Calculated properties

- TiS₂ (110) in I4̄2d, 5.7 Å film: HSE03 theoretical direct gap Eg,dir 1.897 eV
- rock-salt BaTe in Fm-3m, (110) surface, 19.7 Å film: HSEsol theoretical direct gap Eg,dir 1.904 eV
- o-HfO₂ (010) in Pca2₁, 5.0 Å film: HSE06@PBE theoretical direct gap Eg,dir 5.300 eV [observed: bulk HfO2 (monoclinic, P21/c): smallest direct gap = 5.61 eV (powder, 300 K, diffuse reflectance)]
- YAlO3 in R-3c, (11-20) surface, 10.6 Å film: PBE0@PBE theoretical direct gap Eg,dir 6.412 eV
- ordered MoS₁.₅Se₀.₅ in C2/m, two-dimensional crystal, 2 layers: PBE+D3(BJ) theoretical direct gap Eg,dir 1.583 eV
- Al₄GaPSb₄ in R3m: DFT-PBEsol (remark: doubtful: the gap is so narrow that the bands may be crossed or inverted) theoretical direct gap Eg,dir 0.109 eV
- diamond cubic Si in Fd-3m, (111) surface, 18.9 Å film, hydrogen-capped: DFT-r2SCAN theoretical direct gap Eg,dir 1.907 eV [observed: bulk Si (Fd-3m): smallest direct gap = 3.4 eV (298 K, at Γ)]
- A-La₂O₃ (001), 6.0 Å film: DFT-HSE06 theoretical direct gap Eg,dir 5.291 eV [observed: La2O3 (C-form, Ia-3): optical gap = 5.6 eV (film, onset of strong absorption, UV absorption edge)]
- 2H-CuGaO2 in P63/mmc: DFT-HSE06 theoretical direct gap Eg,dir 3.567 eV [observed: CuGaO2 (Pna21): band gap = 1.47 eV (powder, diffuse reflectance absorption edge)]
- 2H-SiC (101̄0), 8.0 Å film, hydrogen-capped: PBE+D3 theoretical direct gap Eg,dir 3.186 eV [observed: bulk SiC (3C, F-43m): smallest direct gap = 6.0 eV (298 K)]
- beta-Sn₃N₄ (0001), 8.6 Å film: DFT-r2SCAN theoretical direct gap Eg,dir 0.347 eV [observed: bulk Sn3N4 (γ, spinel, Fd-3m): band gap = 1.55 eV]
- GaN, film, in (101̄0) orientation,, about 11 Å thick: vdW-DF-cx theoretical direct gap Eg,dir 1.557 eV
- Bi4O4Cl3Br in Amm2: optB88-vdW theoretical direct gap Eg,dir 2.437 eV
- rutile ZnF2 in P42/mnm, (001) surface, 7.8 Å film: HSE06@PBE theoretical direct gap Eg,dir 6.149 eV [observed: bulk ZnF2 (P42/mnm): band gap = 7.0 eV]
- InGaSe2 in Pm: HSE06@PBE theoretical direct gap Eg,dir 1.126 eV
- NaO₃Br in P2₁3: DFT-r2SCAN theoretical direct gap Eg,dir 5.058 eV
- low cristobalite (SiO₂), (001) surface plane, 8.8 Å film: HSE06@PBE theoretical direct gap Eg,dir 5.621 eV [observed: bulk SiO2 (P42/mnm): optical gap = 8.75 eV (single crystal, 290 K, optical absorption threshold)]
- ZnAs in Pbca: DFT-PBE theoretical direct gap Eg,dir 0.615 eV
- WAg₄O₄ (001) in I4/mmm, 9.7 Å film: DFT (LDA) theoretical direct gap Eg,dir 1.346 eV
- Zn₅SSe₂Te₂ (112̄0) in R3m, 6.2 Å film: DFT-PBE theoretical direct gap Eg,dir 1.834 eV
- SnGeSi in C2/m, (100) surface, 12.4 Å film, hydrogen-capped: DFT-PBE theoretical direct gap Eg,dir 0.458 eV
- 1T-SnSe₂, two-dimensional crystal, 2 layers: HSEsol theoretical direct gap Eg,dir 1.562 eV [observed: bulk SnSe2 (CdI2 type (C6), P-3m1): smallest direct gap = 1.62 eV (direct transition, optical absorption)]
- CdSb (001) in Pbca, 4.4 Å film: DFT-PBE theoretical direct gap Eg,dir 1.156 eV
- AlTlPAs (010) in Pm, 18.7 Å film: HSE06+D3(BJ) theoretical direct gap Eg,dir 1.225 eV